DFT results

We ran DFT-PBEsol on the (100) surface of Ba4Bi2O (I4mm) (13.0 Å film) and found that its electron work function is 2.6 eV. We ran DFT (LDA) on a neutral As-on-Ga antisite (next to 4 Sb) in Ga2Al5As2Sb5 (R3m) (42-atom cell, from the pure elements) (remark: doubtful: it includes the strain energy of another functional's geometry) and found that its ΔE<sub>f</sub> is 1.4 eV. When a thin (100)-oriented layer of InMgPt<sub>2</sub> (thickness ≈ 8 Å, indexed as {110} in the underlying tetragonal cell, Sn substituted for the outermost In) is calculated with DFT-HSE06 (remark: doubtful), the electron work function is 4.2 eV. When stibnite (S<sub>3</sub>Sb<sub>2</sub>) is calculated with DFT (LDA) (remark: doubtful: it includes the strain energy of another functional's geometry), the formation enthalpy is -0.4 eV/atom. When S3Sb2 (Pnma) is measured, the formation enthalpy is -35.7 kcal/mol, or -0.31 eV/atom (291 K). We ran DFT-PBEsol on a substitutional Si impurity at the Sb site in rhombohedral Ba<sub>3</sub>O<sub>6</sub>Sb (R-3) (1/4 substitution) and found that its DOS near E<sub>F</sub> (about ±0.4 eV) is 0.739 states/eV per atom. When tetragonal CGaTi<sub>3</sub>(100) surface (P4/mbm) (d<sub>slab</sub> = 11.6 Å) is calculated with MACE-MPA-0 (machine-learned potential), the surface formation energy is 2.4 J m⁻². When tetragonal Pt<sub>2</sub>Rh(001) surface (I4<sub>1</sub>/amd) (d<sub>slab</sub> = 11.6 Å) is calculated with WC, the DOS near E<sub>F</sub> (about ±0.2 eV) is 1.969 states/eV per atom. When a neutral F vacancy in Cs2TcF6 (P-3m1) (27-atom cell) is calculated with DFT-PBEsol, the DOS near E<sub>F</sub> (about ±0.4 eV) is 0.966 states/eV per atom. We ran DFT-HSE06 on the (11-20) surface of Cd3Hg2Se5 (R3m) (4.3 Å film) and found that its surface formation energy is 0.2 J m⁻². We ran DFT-PBEsol on a neutral Y antisite on the Mg site in trigonal Ga<sub>2</sub>Mg<sub>3</sub>PtY<sub>3</sub> (P31m) (27-atom supercell, referenced to the pure elements) and found that its ΔE<sub>f</sub> is 0.2 eV. We ran B3PW91 on MnCr2TiSe6 (R3) and found that its theoretical largest energy gap near the Fermi level is 0.937 eV, its theoretical HOMO-LUMO energy gap ΔE<sub>HL</sub> is 0.937 eV and its largest atomic spin magnetic moment is 4.348 Bohr magnetons. We ran r2SCAN+D3(BJ)-ATM on cubic LaO(001) surface (I-43m) (d<sub>slab</sub> = 11.1 Å) and found that its surface formation energy is 0.7 J m⁻². We ran DD-RSH-CAM on orthorhombic Al<sub>2</sub>Ca<sub>2</sub>O<sub>5</sub> (Ima2) and found that its theoretical largest energy gap near the Fermi level is 7.218 eV and its theoretical HOMO-LUMO energy gap ΔE<sub>HL</sub> is 7.218 eV. When BaCa3La2N4 (Pm) is calculated with PET-OMat-S (machine-learned potential) (remark: doubtful: it includes the strain energy of another functional's geometry), the formation enthalpy is -0.9 eV/atom. We ran rSCAN on Te (P3121) and found that its V/N is 36 A^3/atom. Experimentally, it has a volume of 33.94 Å³/atom (diffraction). We ran HISS on hexagonal Bi<sub>2</sub>La<sub>6</sub>Zn(10-10) surface (P-62m) (d<sub>slab</sub> = 7.5 Å) and found that its theoretical energy band gap is 0.0 eV. We ran DFT-HSE06 on MgCu3Ga2 (P63/mmc) (remark: doubtful: it includes the strain energy of another functional's geometry) and found that its formation enthalpy is -0.1 eV/atom. We ran DFT-r2SCAN on monoclinic N<sub>5</sub>Sn<sub>2</sub>Ti<sub>3</sub>(100) surface (C2/m) (d<sub>slab</sub> = 15.0 Å) and found that its DOS near E<sub>F</sub> (about ±0.2 eV) is 0.186 states/eV per atom. When trigonal Al<sub>2</sub>Cu<sub>3</sub>Hf<sub>2</sub>Ni(11-20) surface (P3m1) (d<sub>slab</sub> = 4.1 Å) is calculated with vdW-DF (remark: doubtful: it includes the strain energy of another functional's geometry), the surface formation energy is 1.8 J m⁻². We ran DFT-HSE06 on the (10-10) surface of Zn6Se5Te (P31m) (12.1 Å film) and found that its valence band maximum below the vacuum level is 6.2 eV. We ran DFT-HSE06 on K2PdCdHgCl8 (Cm) and found that its V/N is 28 A^3/atom. We ran LDA (VWN) on cubic AlY<sub>3</sub>(111) surface (Pm-3m) (d<sub>slab</sub> = 10.9 Å) (remark: doubtful: it includes the strain energy of another functional's geometry) and found that its surface formation energy is 1.2 J m⁻². We ran DFT-r2SCAN on a substitutional Co impurity at the Ca site in orthorhombic CaCu<sub>2</sub>O<sub>3</sub> (Pmmn) (1/8 substitution) and found that its lattice parameter a is 4.052 Å, its b is 10.01 Å, its c lattice constant is 3.513 Å, its average distance from the dopant site to its 6 nearest neighbors is 2.162 Å and its relative change in mean atomic volume is -2.369 %. We ran DFT-HSE06 on rhombohedral ordered AlAs<sub>0.5</sub>Sb<sub>0.5</sub>(010) surface (R-3m) (d<sub>slab</sub> = 9.5 Å) and found that its electron work function is 4.3 eV. We ran LAK on orthorhombic ordered Si<sub>0.5</sub>Sn<sub>0.5</sub>(100) surface (Pnnm) (d<sub>slab</sub> = 12.0 Å, hydrogen termination) (remark: doubtful: it includes the strain energy of another functional's geometry) and found that its surface formation energy with respect to the bulk and H<sub>2</sub> molecules is 0.433 J m⁻². When orthorhombic Ga<sub>2</sub>Ir<sub>3</sub>La<sub>3</sub>(010) surface (Cmcm) (d<sub>slab</sub> = 11.8 Å) is calculated with r2SCAN+D3(BJ), the electron work function is 2.9 eV. We ran DFT-HSE06 on the (10-10) surface of Rb2NaP (P63/mmc) (9.1 Å film) and found that its valence band maximum below the vacuum level is 2.3 eV. When a substitutional Ca impurity at the Mg site (5-fold site) in tetragonal BMg<sub>3</sub>N<sub>3</sub> (P4/mmm) (1/24 substitution) is calculated with evGW0@r2SCAN, the theoretical largest energy gap near the Fermi level is 1.161 eV and the theoretical HOMO-LUMO energy gap ΔE<sub>HL</sub> is 1.161 eV. When ZrNbFe2AsP (Pmn21) is calculated with PBEsol+DMFT, the max. long-lived d moment (PM state) is 0.294 Bohr magnetons, the largest instantaneous d-shell magnetic moment is 1.748 Bohr magnetons and the mass enhancement factor is 1.345. When a substitutional Sn impurity at the As site (site 1 of 5) in monoclinic ordered In<sub>0.875</sub>Al<sub>0.125</sub>As<sub>0.625</sub>Sb<sub>0.375</sub> (Pm) (1/10 substitution) is calculated with DFT-PBEsol (remark: doubtful: it includes the strain energy of another functional's geometry), the substitution energy E<sub>sub</sub> is 1.1 eV. When a substitutional N impurity at the O site (next to 1 Ru) in layered perovskite O<sub>4</sub>RuSr<sub>2</sub> (I4/mmm) (1/20 substitution) is calculated with DFT-r2SCAN, the lattice parameter a is 3.860 Å, the c lattice constant is 12.81 Å, the avg. dopant–NN distance is 1.795 Å and the relative change in mean atomic volume is 0.529 %. We ran DFT-PBEsol on HfTiMoPd (P4mm) and found that its formation enthalpy is -0.4 eV/atom.